First-principles data

- calcium trisulfide (CaS3) in Pmm2, No. 25: optB86b-vdW (remark: doubtful: the k-mesh, or the interpolation on it, may be too coarse) volume 21.3 Å³ per atom
- InGaBi2 in P-4m2: PBEsol (remark: doubtful) D(E) averaged from about 0.2 eV below to about 0.2 eV above EF 0.116 states/eV per atom
- Al9WTi2 in P4/mmm, No. 123: PBEsol formation energy per atom -0.24 eV atom⁻¹
- ordered Ga0.25Al0.75N in P-43m, No. 215, (001) plane strained biaxially by -0.8%: PBEsol lowest zone-center optical phonon frequency (negative if imaginary) 243.2 cm-1, ε∞ (isotropic average) 4.887, directionally averaged long-wavelength refractive index 2.211, Δn (ne − no) 0.000
- wurtzite CdTe in P63mc: PBE+SOC average electron effective mass 0.05 mₑ [experiment: CdTe (F-43m): electron mass = 0.11 m_e (298 K)]
- Na6AsPS4Se4 in P1, No. 1: PBEsol volume 22.6 Å³ per atom
- GaScTe3 in P3m1, No. 156: r²SCAN+D3(BJ) formation energy per atom -0.60 eV atom⁻¹
- NaBiTe2 in I41/amd: LAK computed electronic band gap 0.59 eV
- Sc2YN3 in Immm, No. 71, P = 2 GPa: r2SCAN lowest zone-center optical phonon frequency (negative if imaginary) 172.8 cm-1
- SnSi5 in P3m1, No. 156, +1.2% [0001]/[11-20] shear strain: PBEsol computed electronic band gap 0.00 eV
- wurtzite AlN in P63mc, at 3 GPa: LDA average electron effective mass 0.31 mₑ
- Zn2AsBr in P2, No. 3, (001) plane strained biaxially by -1.6%: PET-MAD-S 1.6+D3(BJ) (machine-learned potential) strain energy 2.771 meV per atom, mean in-plane normal stress in the tension-positive convention -1.269 GPa
- lanthanum scandate (LaScO3) in P3m1, No. 156: SevenNet-l3i5+D3(BJ) (machine-learned potential) volume 13.8 Å³ per atom [experiment: LaScO3 (Pnma): volume = 13.31 Å³/atom (diffraction)]
- pyrite-type palladium diselenide, (111) plane strained biaxially by +1.6%: PBE volume 20.8 Å³ per atom [experiment: unstrained PdSe2 (Pbca): volume = 21.20 Å³/atom (diffraction)]
- germanium diselenide (GeSe2) in I-42d, No. 122, uniaxial strain ε = +4.5% along [001]: HSE06 computed minimum direct band gap 2.509 eV [experiment: unstrained GeSe2 (P21/c): band gap = 2.5 eV (crystalline)]
- B1 cadmium sulphide: PBE (remark: without LO-TO splitting) maximum zone-center phonon frequency (no LO-TO splitting) 121 cm-1 [experiment: CdS (F-43m): highest zone-centre phonon = 246 cm⁻¹ (film, 4.1 nm, 100 K, in situ resonant Raman)]
- HfWSTe3 in P-3m1, No. 164: rev-vdW-DF2 formation energy per atom -0.57 eV atom⁻¹
- GeSSe, freestanding sheet: PBE (remark: doubtful: the gap is so narrow that the bands may be crossed or inverted) computed minimum direct band gap 0.705 eV
- t-selenium, -3.6% (0001) biaxial strain, out-of-plane dimension fixed: optB88-vdW lowest zone-center optical phonon frequency (negative if imaginary) 130.8 cm-1
- In2CdMg2SiO8 in Cm, No. 8: PET-OMAD-S (machine-learned potential) volume 12.0 Å³ per atom
- AuCs2PI6 in P4/mmm, No. 123: r2SCAN (remark: doubtful) D(E) averaged from about 0.2 eV below to about 0.2 eV above EF 0.298 states/eV per atom
- dirhodium phosphide (Rh2P) in Fm-3m, No. 225: PBEsol elastic constant C44 52.46 GPa, VRH Poisson's ratio 0.336, longitudinal sound velocity vl (polycrystalline) 6.263 km s⁻¹, transverse wave speed cT in a polycrystalline solid 3.115 km s⁻¹, Debye temperature ΘD from the average sound velocity 432.8 K
- Al9NbZr2 in C2/m, No. 12: r2SCAN D(E) averaged from about 0.4 eV below to about 0.4 eV above EF 0.279 states/eV per atom
- ReLa2O5 in I4/m, No. 87, uniaxial strain ε = -0.5% along [110]: PBEsol strain energy 0.207 meV per atom, uniaxial stress (+ tensile, − compressive) -0.742 GPa